First-principles data

| compound | space group | case | measured | theory | remark | work function φ [eV] |
|---|---|---|---|---|---|---|
| MoB | I41/amd | (110) surface, 5.5 Å film | - | GGA-PBEsol | - | 4.82 |
| TiTaGe2Si2 | C2 | (100) surface, 10.6 Å film | - | r²SCAN | - | 4.33 |
| VReSi4 | - | (100) film, about 8 Å thick ({001} on the underlying tetragonal axes), with Sn for the outermost Si | - | vdW-DF-cx | - | 4.62 |
| hexagonal RuIr(11-20) surface | P-6m2, hexagonal | slab thickness = 8.1 Å | - | GGA-PBEsol | - | 4.85 |
| tetragonal NaMnP(100) surface | P4/nmm, tetragonal | slab thickness = 9.4 Å | - | LDA | - | 3.08 |
| SnMoS4 | Cm | sheet, 1 layer | - | optB86b-vdW | - | 6.04 |
| ScAlN2 | R-3m | (11-20) surface, 4.5 Å film | - | GGA-PBEsol | - | 3.70 |
| aluminum(111) surface | - | slab thickness = 4.7 Å | work function 4.24 eV ((111) face, clean surface) | LDA | - | 4.30 |
| orthorhombic Fe3CoPdNi(010) surface | Amm2, orthorhombic | slab thickness = 3.6 Å | - | GGA-PBEsol | - | 4.70 |
| ordered W0.5Mo0.5 | - | slab cut parallel to the (001) plane, slab thickness ca. 9 Å, Miller indices {110} in the underlying cubic lattice, Ta substitution at the outermost Mo positions | - | LDA | - | 5.29 |
| rhombohedral ZrVC2(11-20) surface | R-3m, rhombohedral | slab thickness = 6.2 Å | - | GGA-PBEsol | - | 3.54 |
| orthorhombic Hg3In(100) surface | Pmmn, orthorhombic | slab thickness = 8.5 Å | - | GGA-PBE | - | 4.10 |
| Ta2NbN3 | Imm2 | (010) surface, 13.5 Å film | - | r²SCAN | - | 4.54 |
| orthorhombic nickel monosilicide(010) surface | Pmmn, orthorhombic | slab thickness = 8.1 Å | NiSi (Pnma): work function 4.84 eV (approximate value) | LDA | - | 5.13 |
| trigonal HfSeTe | P3m1, trigonal | nanosheet, 2L | - | optB88-vdW | doubtful | 4.96 |
| GeBiTe2 | R-3m | (11-20) surface, 4.1 Å film | - | BLYP | - | 3.74 |
| CuAl7 | Cmmm | (010) surface, 5.8 Å film | - | GGA-PBE | - | 4.01 |
| orthorhombic ordered Hf0.5Ti0.5Si2(010) surface | Amm2, orthorhombic | slab thickness = 7.2 Å | - | GGA-PBEsol | - | 4.35 |
| orthorhombic BAlN2(010) surface | Pmn2_1, orthorhombic | slab thickness = 5.0 Å | - | GGA-PBEsol | - | 4.61 |
| alpha-molybdenum disilicide(001) surface | - | slab thickness = 7.8 Å | MoSi2 (I4/mmm): work function 4.5 eV (approximate mid-value of reported values) | GGA-PBE | - | 4.45 |
| Ti2Co3Al3 | R3m | (11-20) surface, 6.9 Å film | - | GGA-PBEsol | - | 3.91 |
| alpha-Ta2C | P-3m1 | (10-10) surface, 5.4 Å film | - | GGA-PBEsol | - | 3.76 |
| hexagonal BaCu(10-10) surface | P6_3/mmc, hexagonal | slab thickness = 3.9 Å | BaCu (P63/mmc): work function 2.5 eV | GGA-PBE | - | 2.65 |
| CdBrI | - | point defect Se_Br in a sheet, in-plane biaxial strain ε = -0.8%, substitution fraction 1/12 | - | GGA-PBEsol | doubtful | 6.45 |